First-principles data

PET-OMat-S+D3(BJ) (machine-learned potential) run on SbSe2 [C2/m, no. 12] finished: atomic volume = 26.1 Å3/atom
DFT-PBEsol run on ordered Ba0.2Ca0.8Te [C2/m, no. 12] finished: atomic volume = 33.2 Å3/atom
WC run on K4OBr2 [I4/mmm, no. 139] finished: atomic volume = 30.9 Å3/atom; vs experiment: volume = 31.25 Å³/atom (diffraction)
DFT-HSE06 run on ordered Ta1.5Nb0.5Ru [Amm2, no. 38] finished: atomic volume = 16.4 Å3/atom
MACE-MPA-0 (machine-learned potential) run on BaSbAsO6 [P312, no. 149] finished: atomic volume = 15.2 Å3/atom
PET-OMat-S (machine-learned potential) run on ordered Hf0.5Zr0.5TaSn [Fmm2, no. 42] finished: atomic volume = 21.2 Å3/atom
DFT-HSE06 run on Zr2Ir2SiGe [Pmn21] finished: atomic volume = 16.3 Å3/atom
DFT-PBEsol run on YFeF6 [C2/m, no. 12] finished: atomic volume = 14.1 Å3/atom
DFT-PBEsol run on MoGeSi [Fmm2, no. 42] finished: atomic volume = 14.0 Å3/atom
PET-OMat-S (machine-learned potential) run on Ta8Rh [I4/mmm, no. 139] finished: atomic volume = 17.7 Å3/atom
SevenNet-0 (machine-learned potential) run on La2Ni3PtSi3Ge [P-4m2, no. 115] finished: atomic volume = 17.0 Å3/atom
DFT-PBEsol run on Ta3In2Se6 [R32, no. 155] finished: atomic volume = 22.9 Å3/atom
r2SCAN+SOC run on Y3Zn2Ga [C2/m, no. 12] finished: atomic volume = 22.7 Å3/atom
DFT-r2SCAN run on MgZrPdCu [F-43m, no. 216] finished: atomic volume = 16.8 Å3/atom
DFT-PBEsol run on ordered Mg0.4Zn0.6Te [I-4m2, no. 119] finished: atomic volume = 30.0 Å3/atom
PET-OMat-S+D3(BJ) (machine-learned potential) run on Ca2MgS3 [Immm, no. 71] finished: atomic volume = 20.7 Å3/atom
SevenNet-l3i5+D3(BJ) (machine-learned potential) run on YCuS2 [P3m1, no. 156] finished: atomic volume = 19.6 Å3/atom; vs experiment: YCuS2 (Pnma): volume = 21.06 Å³/atom (diffraction)
DFT-PBEsol run on ordered Ga0.4Al0.6Sb0.8P0.2 [Cm, no. 8] finished: atomic volume = 27.1 Å3/atom
SevenNet-l3i5 (machine-learned potential) run on FeRuPd2Ni4B4 [Amm2, no. 38] finished: atomic volume = 9.9 Å3/atom
DFT-r2SCAN run on post-perovskite MgGeO3 [Cmcm, no. 63] finished: atomic volume = 9.1 Å3/atom; vs experiment: MgGeO3 (C2/c): volume = 10.88 Å³/atom (293 K, diffraction)
rVV10 run on Sn3Ge2S2Se8 [Cm] finished: atomic volume = 25.0 Å3/atom
r2SCAN+rVV10 run on MoBrCl3 [C2/m] finished: atomic volume = 24.2 Å3/atom
MACE-MPA-0 (machine-learned potential) run on CdZn2O3 [Fmmm] finished: atomic volume = 11.5 Å3/atom
MACE-MPA-0 (machine-learned potential) run on Ti4Ga5Sn [P4/m, no. 83] finished: atomic volume = 16.5 Å3/atom